At the r²SCAN level, MgZn2Se3 (I-4m2, no. 119) (-3% biaxial strain in the (001) plane) shows an energy relative to the unstrained cell of 9.994 meV/atom and a mean in-plane stress, positive in tension of -2.297 GPa.
At the GGA-PBEsol level, InGaPAs (P2221) shows an energy of formation of -0.3 eV/atom.
At the r²SCAN level, ordered EuSe0.25Te0.75 (R-3m, no. 166) shows a spin polarisation near the Fermi level of 99.80 % and a largest spin moment on one atom of 6.934 μB.
At the r²SCAN level, Ba2H3Br (P-3m1) (remark: without LO-TO splitting) shows a top optical phonon of 901 cm-1.
At the r²SCAN level, LaZnAsN (R3m, no. 160) shows a volume of 21 Å³/atom.
According to HSE, MoP2 (C2/m) (remark: without LO-TO splitting) has a top optical phonon of 511 cm-1.
According to GGA-PBEsol, Na3Au2I (P4/mmm, no. 123) has a theoretical band gap of 0.0 eV.
According to vdW-DF3-opt1, YC6 (R-3m) (on the lattice of CaC6) has a density of states within about 0.2 eV of the Fermi level of 0.231 states/eV per atom.
According to PET-MAD-S 1.6 (machine-learned potential), CsTlPb2Cl6 (R3, no. 146) (remark: without LO-TO splitting) has a top optical phonon of 253 cm-1.
At the GGA-PBEsol level, tiemannite (mercury selenide) (-3% biaxial strain in the (111) plane) (remark: without LO-TO splitting) shows a top optical phonon of 138 cm-1. In experiments on unstrained HgSe (F-43m), the highest zone-centre phonon is 133 cm⁻¹ (90 K, Raman scattering).
According to r²SCAN, CsK2InCl6 (R3) (-1% biaxial strain in the (0001) plane) has a lattice constant a of 7.641 Å, a lattice constant c of 20.41 Å, a density of 2.600 g/cm³, a mean distance to the nearest neighbour of 2.731 Å, a shortest distance from K to its first shell of neighbours of 3.039 Å and a longest distance from K to its first shell of neighbours of 3.225 Å.
At the MACE-MPA-0 (machine-learned potential) level, Co4PtAl5 (P4/mmm, no. 123) (remark: without LO-TO splitting) shows a top optical phonon of 362 cm-1.
At the B3PW91 level, ordered Ga0.8Al0.2Sb (Imm2, no. 44) shows a theoretical band gap of 1.1 eV. Measurements on Ga0.8Al0.2Sb (alloy, F-43m) find a band gap of 0.94 eV (300 K, cast ingot, p-type 8.6e17 to 2.8e18 cm-3, optical).
According to r²SCAN, IrNiSi (P4_2/mmc, no. 131) (remark: without LO-TO splitting) has a top optical phonon of 447 cm-1.
According to r²SCAN, Ca2CdSi (Fm-3m, no. 225) has a volume of 25 Å³/atom.
According to DFT-LDA, BaAu2Sn2 (P2_1/m, no. 11) has an energy of formation of -0.6 eV/atom.
At the r²SCAN level, ordered In0.5Ga0.5BN2 (Amm2, no. 38) shows a mean electron mass of 0.27 m_e.
According to PET-MAD-S 1.6 (machine-learned potential), Ba4Mg2BiAsSb2 (Pm, no. 6) has an energy of formation of -1.1 eV/atom.
According to GGA-PBEsol, BaScSiF (P4/nmm, no. 129) (remark: doubtful) has a hole mass (harmonic mean over directions) of 0.976 m_e.
At the r²SCAN level, Ag3Au2Sn (C2, no. 5) shows a mean distance from Au to its 12 nearest neighbours of 2.957 Å and a mean distance from Ag to its 12 nearest neighbours of 2.956 Å.
At the r2SCAN+SOC level, Y3GeSe2 (C2/m, no. 12) shows a volume of 25 Å³/atom.
According to r²SCAN, ScRuNiSn (F-43m, no. 216) has a density of states within about 0.2 eV of the Fermi level of 0.750 states/eV per atom, a mean Fermi velocity of 3.617 10⁵ m/s, a Drude plasma energy (mean over directions) of 4.552 eV and a resistivity times mean free path, ρλ (mean over directions) of 9.645 10⁻¹⁶ Ω m².
According to GGA-PBEsol, Ba3SrAsBiO (Imm2, no. 44) has a volume of 33 Å³/atom.
According to DSH, CaBiO2I (I4mm, no. 107) has a theoretical smallest direct gap of 3.689 eV and a median energy of the optical transitions of 7.503 eV.
At the r2SCAN+D3(BJ) level, ordered Hf3Te0.5Se1.5 (Amm2, no. 38) (+1.5% biaxial strain in the (001) plane) shows a lowest optical phonon at the zone centre (negative if imaginary) of 66.45 cm⁻¹.
According to PET-MAD-S 1.6 (machine-learned potential), Ag2CuAl3 (P3m1, no. 156) has an elastic constant C44 of 28.79 GPa, a Poisson's ratio (Hill average) of 0.347, a longitudinal speed of sound in a polycrystal of 4.622 km/s, a transverse speed of sound in a polycrystal of 2.238 km/s and an elastic Debye temperature of 300.1 K.
At the HSE level, YAuOSe (P4/nmm, no. 129) shows a theoretical smallest direct gap of 1.298 eV.
According to PBEsol+DMFT, Mn3Ga2Al (Cmmm) has a theoretical band gap of 0.0 eV.
At the OFR2 level, ordered Hf0.5Ti0.5SeTe (P3m1, no. 156) (remark: doubtful: it includes the strain energy of another functional's geometry) shows an energy of formation of -1.1 eV/atom.
At the r²SCAN level, Pt2Pd2Mg (Immm) shows an energy of formation of -0.4 eV/atom.
According to PET-OMAD-S (machine-learned potential), BaGe2Te3 (P-3m1) has an elastic constant C44 of 41.83 GPa, a Poisson's ratio (Hill average) of 0.255, a longitudinal speed of sound in a polycrystal of 3.491 km/s, a transverse speed of sound in a polycrystal of 2.003 km/s and an elastic Debye temperature of 211.2 K.
At the AM05 level, ordered Na0.5K0.5TlBr2 (Cmmm, no. 65) (remark: doubtful) shows a mean electron mass of 0.33 m_e.